Within PBE, Ru<sub>2</sub>MoTiSi<sub>2</sub> (space group Pmc2<sub>1</sub>) is found to have a formation energy of -0.58 eV atom⁻¹.

Within PBEsol, NaSb (space group P4/mmm) is found to have a formation energy of -0.31 eV atom⁻¹. In the lab, NaSb (P21/c) shows a formation enthalpy of -66.2 kJ/mol.

GaBN<sub>2</sub> (space group R3m) was studied in LDA, where its formation energy equals -0.81 eV atom⁻¹.

Sn4GeSe10 (space group P-3m1) was studied in MACE-MPA-0+D3(BJ) (machine-learned potential), where its formation energy equals -0.36 eV atom⁻¹.

Within PBE, Ag<sub>5</sub>PS<sub>4</sub>I<sub>2</sub> (space group Amm2) (remark: doubtful: it includes the strain energy of another functional's geometry) is found to have a formation energy of -0.19 eV atom⁻¹.

TlInSe<sub>2</sub> (space group I4/mcm) was studied in MACE-MPA-0 (machine-learned potential), where its formation energy equals -0.22 eV atom⁻¹.

Co<sub>2</sub>HfSc (space group Pm-3m) was studied in PBEsol (remark: doubtful: it includes the strain energy of another functional's geometry), where its formation energy equals -0.39 eV atom⁻¹.

FeHg13 (space group C2/m) was studied in PBEsol, where its formation energy equals 0.10 eV atom⁻¹.

Within PBE, ordered AlSb<sub>0.6</sub>As<sub>0.4</sub> (space group I-4m2) (remark: doubtful: it includes the strain energy of another functional's geometry) is found to have a formation energy of -0.27 eV atom⁻¹.

Within LDA, WNb<sub>2</sub>Ge<sub>6</sub> (space group C222) is found to have a formation energy of -0.30 eV atom⁻¹.

Within PBE, AlLiO<sub>2</sub> (space group R-3m) is found to have a formation energy of -2.53 eV atom⁻¹. In experiments on AlLiO2 (P41212), the formation enthalpy is -1188 kJ/mol, or -3.079 eV/atom (298.15 K, isoperibol solution calorimetry).

ZrMnIn<sub>2</sub>Te<sub>4</sub> (space group I-42m) was studied in PBEsol, where its formation energy equals -0.27 eV atom⁻¹.